{"compound": "MoTiZr₂Sb₂", "space_group": "P4̄m2, no. 115", "method": "DFT (PBEsol)", "density [g/cc]": 8.04, "total density of states (TDOS) at E_F [per eV per atom]": 0.57}
{"compound": "AlCdLi₂", "space_group": "F4̄3m, no. 216", "method": "DFT (PBEsol)", "bulk resistivity at room temperature [uOhm cm]": 7}
{"compound": "NiLi₂H₂", "space_group": "I4/mmm, no. 139", "method": "DFT (r2SCAN)", "density [g/cc]": 2.94, "decomposition energy (negative if stable) [meV atom⁻¹]": 97, "E_coh [eV atom⁻¹]": 2.77, "total density of states (TDOS) at E_F [per eV per atom]": 0.11}
{"compound": "InLuPbS₄", "space_group": "Pnma, no. 62", "method": "hybrid DFT (HSE06)", "theoretical band-gap energy [eV]": 2.2}
{"compound": "WMoO6", "space_group": "P21", "method": "r²SCAN+rVV10", "density [g/cc]": 6.15, "decomposition energy (negative if stable) [meV atom⁻¹]": 0, "E_coh [eV atom⁻¹]": 6.15}
{"compound": "Mo₂ZnLi₂N₄", "space_group": "P31m, no. 157", "method": "DFT (r2SCAN)", "ΔE_f [eV atom⁻¹]": -0.5}
{"compound": "LiGd2S3", "space_group": "C2/c", "method": "DFT (r2SCAN)", "largest local moment [μB]": 7.06, "μ_0M_s [T]": 0.00, "unsigned degree of spin polarisation at E_F [%]": 0.0, "energy of the lowest non-ferromagnetic order relative to the ferromagnetic state [meV per magnetic atom]": -15}
{"compound": "UO3", "space_group": "Immm", "experiment": "UO3 (Pm-3m): volume 17.82 Å³/atom (diffraction)", "method": "r²SCAN+D4", "atomic volume [A^3/atom]": 13}
{"compound": "NaCdP", "space_group": "Pnma", "method": "optB86b-vdW", "ΔE_f [eV atom⁻¹]": -0.4}
{"compound": "Li2IrSn", "space_group": "F-43m", "method": "DFT (PBEsol)", "logarithmic average phonon frequency ω_log [meV]": 11.9, "λ⟨ω²⟩ [meV²]": 164}
{"compound": "Mo₃Zr₃As₂P", "space_group": "P6̄2m, no. 189", "method": "DFT (PBE)", "transport spin polarisation P_t (negative for minority spin) [%]": 0.0}
{"compound": "Pb₃Ca", "space_group": "Pm3̄m, no. 221", "experiment": "superconducting temperature 0.4 K (L1_2)", "method": "isotropic Eliashberg theory in PBEsol", "isotropic Migdal–Eliashberg critical temperature [K]": 0.1}
{"compound": "KGeClF₂", "space_group": "P2₁/m, no. 11", "method": "DFT (PBE)", "ΔE_f [eV atom⁻¹]": -2.1}
{"compound": "BiNa₂K", "space_group": "Fm3̄m, no. 225", "method": "hybrid DFT (HSE06)", "theoretical direct band gap [eV]": 0.54}
{"compound": "Cd₂At₂I₂O₁₂", "space_group": "P2₁, no. 4", "method": "r²SCAN+D4", "remark": "without LO-TO splitting", "highest Γ-point phonon frequency [cm-1]": 788}
{"compound": "InLi₅B₄", "space_group": "P2/m, no. 10", "method": "a calculation of the electrons' pair interaction (RPA screening on LDA's bands, with Morel-Anderson retardation)", "renormalised Coulomb pseudopotential (phonon energy 25 meV)": 0.11}
{"compound": "HfNaCsF₆", "space_group": "Pnma, no. 62", "method": "r²SCAN+rVV10", "frequency of the softest optical mode at the Brillouin-zone center [cm-1]": 25, "highest Γ-point phonon frequency including LO–TO splitting [cm-1]": 598}
{"compound": "MgGa4N4", "space_group": "R3m", "method": "hybrid DFT (HSE06)", "theoretical direct band gap [eV]": 2.56, "density [g/cc]": 5.73, "decomposition energy (negative if stable) [meV atom⁻¹]": 59}
{"compound": "Zn₅I₂O₁₂ (zinc orthoperiodate)", "space_group": "R3̄, no. 148", "method": "hybrid DFT (HSE06)", "theoretical direct band gap [eV]": 2.65}
{"compound": "CuYOSe", "space_group": "P4/nmm, no. 129", "method": "r²SCAN, of the electrons alone", "optical birefringence": 0.201, "refractive index": 2.648}
{"compound": "montroydite (HgO)", "space_group": "Pnma", "experiment": "formation enthalpy -90.8 kJ/mol, or -0.471 eV/atom (298 K)", "method": "r²SCAN+rVV10", "ΔE_f [eV atom⁻¹]": -0.4}
{"compound": "Sr4N2Te", "space_group": "P2/m", "method": "hybrid DFT (HSE06)", "theoretical band-gap energy [eV]": 0.7}
{"compound": "Ag₂CaS₂", "space_group": "P3̄m1, no. 164", "method": "DFT (r2SCAN)", "remark": "without LO-TO splitting", "highest Γ-point phonon frequency [cm-1]": 260}
{"compound": "AgBr (silver monobromide)", "space_group": "P3̄m1, no. 164", "experiment": "AgBr (Fm-3m): hole mass 1.11 m_e (weighted average)", "method": "r²SCAN, averaged at 300 K", "average effective mass of holes [m_0]": 1.97}